DFT results

rock-salt CaSe in Fm-3m, +1% uniaxial strain along [001]
functional: GW (G₀W₀@PBE)
calculated lowest direct band-gap energy E_dir: 4.625 eV
expt.: unstrained CaSe (Fm-3m): smallest direct gap = 4.9 eV (at an unstated temperature)